First-principles data

Hf3ZrO8 (Pmm2), on the lattice of Hf3GeO8 by HSE06@PBE → calculated band gap 6.39 eV
ZrVMo2Si4 (Pmm2), on the lattice of ZrTiMo2Si4 by optB88-vdW → calculated band gap 0.00 eV
WMoS2Se2 (P3m1), at 2 GPa by DFT (LDA) → calculated band gap 0.54 eV [measured: WMoS2Se2 (alloy, P63/mmc): optical gap = 1.74 eV (nanostructure, UV-Vis absorbance)]
demicheleite-(Cl) (BiSCl) (Pnma) by DFT (LDA) → calculated band gap 1.64 eV [measured: band gap = 1.89 eV (experimental value quoted from Springer Materials)]
ordered Mg0.6Zn0.4S (I4/mmm) by DFT-PBEsol → calculated band gap 0.60 eV
CuPt-ordered In2PAs (R3m), +1% uniaxial strain along [0001] by AM05 → calculated band gap 0.00 eV
In2GaAlS6 (P-6m2) by HSE06@PBE → calculated band gap 1.02 eV
GeBiSbTe4, sheet by DFT-HSE06 → calculated band gap 0.64 eV
Hf3Si3N8 (P-6) by DFT-r2SCAN → calculated band gap 2.63 eV
HfSnSe4 (P4/mmm), at 4 GPa by DFT (LDA) → calculated band gap 0.00 eV
Mg3CdO4 (Pm-3m), -2% biaxial strain in the (001) plane by HSE06@PBE → calculated band gap 2.57 eV
ZrSiO4 (zirconium silicate) (Cmmm) by GW (G0W0@PBE) → calculated band gap 3.21 eV [measured: ZrSiO4 (body-centred tetragonal, I41/amd): band gap = 6.5 eV (approximate experimental value)]
AsSbSeTe2 (Imm2) by revTPSS → calculated band gap 0.00 eV
Al2B4N5Sb (P3m1) by DFT (LDA) → calculated band gap 0.00 eV
CaPbO2 (Pmma) by revPBE+D3(BJ) → calculated band gap 1.02 eV
TaGaP (P-62m) by DFT-r2SCAN → calculated band gap 0.00 eV
TiO2 (titanium dioxide) (P42/nmc) by DFT-HSE06 → calculated band gap 4.04 eV [measured: TiO2 (anatase, I41/amd): band gap = 3.2 eV]
trigonal tellurium (P3221) by DFT (LDA) (remark: doubtful: so small a gap may close between the k-points) → calculated band gap 0.03 eV [measured: band gap = 0.33 eV]
Ta7WC6Si2 (Cm) by DFT (LDA) → calculated band gap 0.00 eV
SnSO4 (stannous sulfate) (Pnma) by DFT-PBE → calculated band gap 3.75 eV
Zn4SSeTe2 (P3m1) by HSE06@PBE → calculated band gap 1.15 eV
zinc blende aluminum phosphide (F-43m) by PBE+D3(BJ) → calculated band gap 1.57 eV [measured: band gap = 2.5 eV (sphalerite, 298 K)]
ordered HgSe0.5Te0.5 (R3m) by DFT (LDA) → calculated band gap 0.00 eV
B1 lead telluride by DFT-PBE → calculated band gap 0.83 eV [measured: band gap = 0.3 eV (approximate)]